r²SCAN gives Nb₂SSe (Cm, no. 8) (+2% equibiaxial strain in (001)) a lattice parameter a of 6.861 Å, a unit-cell parameter b of 6.943 Å, a length of lattice vector c of 12.05 Å, a theoretical density of 7.164 g cm⁻³, a ⟨d_NN⟩ of 2.564 Å and a shortest bond length from Se to its first coordination sphere of 2.578 Å.
HSE gives Y2NbVO8 (I-4m2) a lattice parameter a of 7.178 Å, a length of lattice vector c of 6.461 Å, a theoretical density of 4.485 g cm⁻³ and a ⟨d_NN⟩ of 1.854 Å.
HSE predicts that Po₂SSeZn₄ (I4̄2m, no. 121) (uniaxial [110] strain of +1%) has a lattice parameter a of 5.984 Å, a length of lattice vector c of 11.85 Å, a theoretical density of 6.190 g cm⁻³, a ⟨d_NN⟩ of 2.499 Å, a shortest bond length from Se to its first coordination sphere of 2.534 Å and a longest Se–neighbour distance in the first coordination sphere of 2.546 Å.
r²SCAN predicts that As₄CaLi₂Zr (P4mm, no. 99) (-0.75% equibiaxial strain in (110)) has a lattice parameter a of 3.792 Å, a length of lattice vector c of 10.51 Å, a theoretical density of 4.889 g cm⁻³, a ⟨d_NN⟩ of 2.667 Å, a shortest bond length from Ca to its first coordination sphere of 2.976 Å and a longest Ca–neighbour distance in the first coordination sphere of 3.168 Å.
r²SCAN predicts that HfMnCoRh (F-43m) has a lattice parameter a of 6.194 Å, a theoretical density of 11.05 g cm⁻³, a ⟨d_NN⟩ of 2.682 Å, a shortest bond length from Hf to its first coordination sphere of 2.682 Å and a longest Hf–neighbour distance in the first coordination sphere of 2.682 Å.
GGA-PBEsol gives AuGa₂PdZr₂ (P3̄m1, no. 164) (P3̄m1 atomic arrangement with 25% mixed pairs) a lattice parameter a of 4.454 Å, a length of lattice vector c of 12.03 Å, a theoretical density of 10.05 g cm⁻³ and a ⟨d_NN⟩ of 2.688 Å.
r²SCAN gives Ge₂Si₇Sn₃ (P3m1, no. 156) a lattice parameter a of 4.077 Å, a length of lattice vector c of 20.00 Å, a theoretical density of 4.025 g cm⁻³, a ⟨d_NN⟩ of 2.433 Å, a shortest bond length from Si to its first coordination sphere of 2.340 Å and a longest Si–neighbour distance in the first coordination sphere of 2.604 Å.
r²SCAN gives GaAl3N4 (C2/m) a lattice parameter a of 9.580 Å, a unit-cell parameter b of 2.888 Å, a length of lattice vector c of 5.004 Å, a theoretical density of 5.035 g cm⁻³, a ⟨d_NN⟩ of 2.025 Å and an angle between the a and c axes of the conventional cell of 100.0 deg.
r²SCAN predicts that Sn5STe4 (R-3m) (at 8 GPa) has a lattice parameter a of 4.252 Å, a length of lattice vector c of 51.44 Å, a theoretical density of 7.027 g cm⁻³, a ⟨d_NN⟩ of 2.975 Å, a shortest bond length from S to its first coordination sphere of 2.824 Å and a longest S–neighbour distance in the first coordination sphere of 2.824 Å.
GGA-PBEsol gives As₂CeRu₂ (I4/mmm, no. 139) (+2% equibiaxial strain in (001)) a lattice parameter a of 4.225 Å, a length of lattice vector c of 10.03 Å, a theoretical density of 9.129 g cm⁻³, a ⟨d_NN⟩ of 2.603 Å, a shortest bond length from Ru to its first coordination sphere of 2.441 Å and a longest Ru–neighbour distance in the first coordination sphere of 2.441 Å. In the lab, unstrained As2CeRu2 (I4/mmm) shows a = 4.17, c = 10.387 Å (300 K, powder XRD).
GGA-PBEsol gives Ag₄Hg₂S₃SeSn₂Te₄ (Cm, no. 8) a lattice parameter a of 12.20 Å, a unit-cell parameter b of 8.823 Å, a length of lattice vector c of 8.508 Å, a theoretical density of 6.367 g cm⁻³, a ⟨d_NN⟩ of 2.571 Å and an angle between the a and c axes of the conventional cell of 90.03 deg.
r²SCAN gives CoNi₃Pt₄Si₄ (Pm, no. 6) (+3% equibiaxial strain in (001)) a lattice parameter a of 6.058 Å, a unit-cell parameter b of 3.787 Å, a length of lattice vector c of 6.822 Å, a theoretical density of 11.98 g cm⁻³, a ⟨d_NN⟩ of 2.295 Å and a shortest bond length from Ni to its first coordination sphere of 2.185 Å.
r²SCAN gives CoGe₄Ni₃Zr₄ (I4̄2m, no. 121) a lattice parameter a of 5.408 Å, a length of lattice vector c of 12.89 Å, a theoretical density of 7.846 g cm⁻³ and a ⟨d_NN⟩ of 2.545 Å.
r²SCAN predicts that Ni₃Se₄V (P4̄2m, no. 111) has a lattice parameter a of 5.311 Å, a length of lattice vector c of 5.434 Å, a theoretical density of 5.882 g cm⁻³, a ⟨d_NN⟩ of 2.341 Å, a shortest bond length from Se to its first coordination sphere of 2.335 Å and a longest Se–neighbour distance in the first coordination sphere of 2.375 Å.
GGA-PBEsol gives tetragonal CuO₂Sr a lattice parameter a of 3.904 Å, a length of lattice vector c of 3.423 Å, a theoretical density of 5.829 g cm⁻³ and a ⟨d_NN⟩ of 2.113 Å. Experimentally, it has a = 3.928, c = 3.433 Å. Experimentally, CuO2Sr (Cmcm) has a density of 5.32 g/cm³ (single crystal, X-ray density).
r²SCAN gives S₂SbSnY₄ (P2/m, no. 10) a lattice parameter a of 7.208 Å, a unit-cell parameter b of 4.166 Å, a length of lattice vector c of 7.235 Å, a theoretical density of 5.352 g cm⁻³, a ⟨d_NN⟩ of 2.911 Å and an angle between the a and c axes of the conventional cell of 109.5 deg.